Simulation summary

| Formula | Symmetry | System | Functional | Remark | Calculated smallest direct gap [eV] | measured |
|---|---|---|---|---|---|---|
| rhombohedral SrLi4CTe(11-20) surface | No. 160 | 10.6 Å film | HSE06 hybrid DFT | doubtful: the cells may differ in a second way, such as a distortion that only some of them made, so their differences needn't come from the stated change | 0.510 | - |
| B-Ta2O5(001) surface | - | 8.0 Å film | HSE06@PBE | - | 4.884 | bulk Ta2O5 (Amm2): band gap = 4.0 eV (powder, diffuse reflectance) |
| orthorhombic NaSi2N3(110) surface | No. 36 | 9.5 Å film | DFT (PBE) | - | 3.361 | - |
| InAs | - | film, in (110) orientation,, about 13 Å thick, with Sb for the outermost As | LDA (VWN) | - | 0.145 | - |
| Cs2SnI6 double perovskite(111) surface | - | 6.7 Å film | DFT (PBEsol) | - | 0.572 | - |
| 2H-SiC(10-10) surface | No. 186 | 5.4 Å film, hydrogen-capped | r2SCAN meta-GGA | - | 4.001 | bulk SiC (3C, F-43m): smallest direct gap = 6.0 eV (298 K) |
| Ca3CdO4 | P4/mmm | (110) surface, 11.9 Å film | HSE06 hybrid DFT | - | 3.578 | - |
| triclinic Re3Se4Cl | No. 2 | - | HSE06@PBE | - | 1.885 | - |
| monoclinic WMo2AlN4(010) surface | No. 8 | 6.2 Å film | DFT (PBE) | doubtful: the gap is so narrow that the bands may be crossed or inverted | 0.233 | - |
| α-CsCl(110) surface | No. 221 | 11.2 Å film | RPBE | - | 4.396 | bulk CsCl (CsCl type, Pm-3m): band gap = 8.3 eV (mostly low-temperature values) |
| beta-Si3N4(0001) surface | - | 7.3 Å film | DFT-LDA | - | 1.769 | bulk Si3N4 (cubic spinel, Fd-3m): band gap = 4.8 eV (powder, soft X-ray absorption and emission spectroscopy) |
| monoclinic Sc3In2AlN6(100) surface | No. 12 | 6.8 Å film | DFT (PBE) | - | 1.672 | - |
| monoclinic PbSO3(010) surface | No. 11 | 5.4 Å film | HSE06@PBE | - | 4.485 | - |
| orthorhombic WMoSe4 | No. 59 | 2D form, 2 layers | DFT (PBE) | - | 1.312 | bulk WMoSe4 (alloy, P63/mmc): smallest direct gap = 1.56 eV (optical absorption at room temperature) |
| orthorhombic Ga2AlAs3 | No. 44 | - | PBE0@PBE | - | 1.981 | - |
| rock-salt PbTe | Fm-3m | (110) surface, 18.6 Å film | DFT (PBE) | - | 0.877 | bulk PbTe (rocksalt, Fm-3m): smallest direct gap = 0.32 eV (300 K, direct) |
| monoclinic Ga2Se3 | - | - | DFT (PBE) | - | 1.019 | band gap = 1.98 eV (β, 300 K, electrical) |
| cubic ScN | - | - | HSE06 hybrid DFT | - | 2.028 | smallest direct gap = 2.1 eV (rock-salt) |
| monoclinic MgZnBr4 | No. 12 | 2D form, 1 layer | DFT-LDA | - | 3.406 | - |
| Zn5S3Se2 | R3m | (11-20) surface, 3.9 Å film | DFT (PBEsol) | - | 2.814 | - |
| rhombohedral PbCdSSe(11-20) surface | No. 160 | 6.3 Å film | PBE0@PBE | - | 3.143 | - |
| hexagonal La2O2S(10-11) surface | - | 12.4 Å film | DFT-LDA | - | 2.970 | - |
| trigonal AsI3 | No. 162 | 2D form, 4 layers | DFT-LDA | - | 1.950 | - |
| zinc-blende ZnSe | - | - | HSE06 hybrid DFT | - | 2.521 | band gap = 2.7 eV (bulk) |
| CuPt-ordered Ga2PAs | No. 160 | - | PBEsol+D3(BJ) | - | 1.117 | GaP0.5As0.5 (alloy, F-43m): smallest direct gap = 2.04 eV (polycrystal, 1e+17 carriers per cm³, 300 K, electroreflectance) |
| orthorhombic GeSe | - | - | rev-vdW-DF2 | - | 0.860 | smallest direct gap = 1.15 eV (single crystal, room-temperature absorption) |
| SiSn | Pmma | (001) surface, 18.1 Å film, hydrogen-capped | HSE06 hybrid DFT | - | 0.616 | - |
| rhombohedral LiMgH3 | No. 161 | - | HSE06 hybrid DFT | - | 5.429 | - |
| rhombohedral HfZrN2I2 | No. 160 | 2D form, 3 layers | HSEsol | - | 2.715 | - |
| MgSiO3 | C2/m | (100) surface, 18.9 Å film | HSE06@PBE | - | 6.427 | bulk MgSiO3 (enstatite, Pbca): band gap = 8.8 eV (300 K, normal-incidence specular reflectance) |
| MgCdTe2 | P3m1 | (11-20) surface, 9.1 Å film | DFT (PBEsol) | - | 2.057 | - |
| monoclinic HfSnS2Se2 | No. 10 | 2D form, 2 layers | HSE06 hybrid DFT | doubtful: the gap is so narrow that the bands may be crossed or inverted | 0.914 | - |